Q: What does r2SCAN give for ordered In2Se0.5S0.5 in Amm2 ((001) biaxial strain, ε = +0.5%)?
A: The computed E_gap is 0.0 eV.

Task: estimate the WC result for Li3N in P6/mmm.
Answer: enthalpy of formation -0.4 eV/atom
Experimentally, Li3N (P6/mmm) has a formation enthalpy of -164 kJ/mol.

Q: What does PBEsol give for ordered Cs2.5K0.5Bi in P-6m2?
A: The enthalpy of formation is -0.4 eV/atom.

Task: estimate the HSEsol result for Sr2AuSbO6 in C2/m (on the lattice of Sr2AuBiO6).
Answer: computed smallest valence-to-conduction band gap at the same k-point 3.210 eV and hole effective mass m_h* harmonically averaged over directions 2.978 m₀

Q: What does rev-vdW-DF2 give for ordered Sn0.25Ge0.75Se0.5Te0.5 in R3m (-2.25% uniaxial deformation along [1-100], cell otherwise fixed)?
A: The energy relative to the unstrained structure is 4.170 meV per atom and the axial stress under uniaxial loading (tensile positive) is -2.211 GPa.

Task: estimate the PET-OMat-S+D3(BJ) (machine-learned potential) result for C17H22O5S in P1 (pressure: 1.5 GPa).
Answer: average volume per atom 8 Å³ per atom
In experiments on C17H22O5S (P1) at ambient pressure, the volume is 9.11 Å³/atom (100 K, diffraction).

Task: estimate the PBEsol result for WCo2Si3 in P-4m2.
Answer: average volume per atom 13 Å³ per atom

Task: estimate the PBEsol result for C4H24F12N12Zr2 in P-1 (remark: doubtful).
Answer: hole effective mass m_h* harmonically averaged over directions 6.261 m₀

Task: estimate the PBEsol result for MnBO3 in R-3c.
Answer: density of states within about 0.2 eV of the Fermi energy 0.257 states/eV per atom, spin polarization ratio near the Fermi energy 99.99 % and maximum spin magnetic moment on a single atom 3.730 μB

Task: estimate the r2SCAN result for Au8Rh in I4/mmm (uniaxial [001] strain of +3%).
Answer: density of states within about 0.2 eV of the Fermi energy 0.423 states/eV per atom, energy relative to the unstrained structure 1.787 meV per atom and axial stress under uniaxial loading (tensile positive) 1.628 GPa

Task: estimate the PBEsol+DMFT result for CrO (chromium(II) oxide) in P42/mmc (remark: not the ground state).
Answer: maximum dynamically screened moment of a d shell in the paramagnetic state 3.796 μB and largest instantaneous d-electron local moment 3.874 μB

Q: What does PBEsol give for Sn2GaAu2 in Cmc21 (uniaxial [010] strain of +1.2%)?
A: The density of states within about 0.2 eV of the Fermi energy is 0.261 states/eV per atom, the energy relative to the unstrained structure is 0.721 meV per atom and the axial stress under uniaxial loading (tensile positive) is 0.684 GPa.